## orthorhombic sodium nitrite (Imm2)
DFT-PBE results
calculated E_gap: 2.47 eV
lab value: optical gap 3.14 eV (single crystal, 298 K, approximate, optical absorption edge)

## cubic barium fluoride, pressurized to 4 GPa
GW (G₀W₀@LDA) results
calculated E_gap: 10.25 eV
lab value: BaF2 (fluorite, Fm-3m) at ambient pressure: band gap 10.59 eV (low temperature)

## cubic K4I3F (Pm-3m)
PBE+D3(BJ) results
calculated E_gap: 3.88 eV

## orthorhombic indium(I) bromide (Cmcm)
GW (G₀W₀@PBE) results
calculated E_gap: 1.35 eV
lab value: band gap 2.13 eV (single crystal, 2 K, wavelength-modulated absorption)